Calculated properties

compound, space group, system, functional, remark, result, experiment
cadmium mercury zinc selenide Cd2HgZnSe4, P3m1, -, DFT-PBEsol, -, elastic modulus C44 14.46 GPa; Poisson's ratio ν_H in the Hill approximation 0.360; aggregate compressional wave velocity V_P 3.479 km/s; polycrystalline shear wave velocity 1.628 km/s; elastic Debye temperature θ_D 182.4 K, -
Cu2InScO4, P2/m, -, DFT-r2SCAN, -, B_0 141 GPa, -
Mg-Rh-In compound Mg2Rh3In, Cmmm, -, DFT-PBEsol, -, a-axis lattice constant 4.400 Å; lattice constant b 13.20 Å; c-axis lattice parameter 3.136 Å; D_calc 8.611 g/cc; average distance from each atom to its closest neighbor 2.685 Å, -
InCdBiBr6, P312, -, DFT-r2SCAN, -, electron effective mass m* 0.97 m₀, -
CdLuAlSe3Te, P1, -, DFT-r2SCAN, -, ε_s 9, -
hafnium zirconium nitride HfZrN2, P4/mmm, -, rSCAN, -, electronic density of states near the Fermi level (within about 0.2 eV) 0.303 states/eV per atom; ⟨v_F⟩ 10.26 10⁵ m/s; ΔE relative to P63/mmc 68.77 meV/atom, -
Ni-In compound NiIn2, I4/mcm, -, DFT (LDA), -, volume per atom 17 Å3/atom, -
Sn2CGe, P63mc, -1.2% (10-10) biaxial strain, DFT-HSE06, -, calculated energy band gap 0.0 eV, -
LiSmS2, R-3m, -, DFT-HSE06, -, largest local magnetic moment (spin contribution) 5.139 μB, -
sodium copper carbide NaCuC2, P4/mmm, +2% (110) biaxial strain, DFT-r2SCAN, -, a-axis lattice constant 3.750 Å; c-axis lattice parameter 5.011 Å; D_calc 2.606 g/cc; average distance from each atom to its closest neighbor 1.768 Å; shortest center-to-vertex distance in the C coordination polyhedron 1.252 Å; maximum first-shell C–neighbour separation r_max 1.252 Å, unstrained NaCuC2 (P4/mmm): a = 3.766 Å (X-ray powder diffraction)
Sc-Zr-In compound ScZrIn, I4mm, -, r²SCAN+SOC, -, electronic density of states near the Fermi level (within about 0.2 eV) 0.657 states/eV per atom; ⟨v_F⟩ 3.531 10⁵ m/s, -
In2GaPAs2, P3m1, -, DFT-r2SCAN, -, "lowest ω_opt(Γ) (< 0 if imaginary) 47.12 cm-1; average lattice thermal conductivity at 300 K 21.53 W m⁻¹ K⁻¹; lattice thermal conductivity perpendicular to the c axis at 300 K 22.41 W m⁻¹ K⁻¹; lattice thermal conductivity κ_L along c at 300 K 19.76 W m⁻¹ K⁻¹; mean phonon thermal conductivity κ_ph at 300 K, excluding phonon-isotope scattering 21.67 W m⁻¹ K⁻¹", -
TaNiAl2, P4/mmm, -, rev-vdW-DF2, -, electronic density of states near the Fermi level (within about 0.2 eV) 0.455 states/eV per atom; ⟨v_F⟩ 4.159 10⁵ m/s, -
TaCoAl, Imma, -, MACE-MPA-0 (machine-learned potential), -, volume per atom 14 Å3/atom, -
Sc-Ni-Ir compound Sc2NiIr, Cmmm, -, DFT-HSE06, -, calculated energy band gap 0.0 eV, -
Ba2Zn4AlGaGe2, Amm2, -, AM05, doubtful: it includes the strain energy of another functional's geometry, formation enthalpy -0.3 eV per atom, -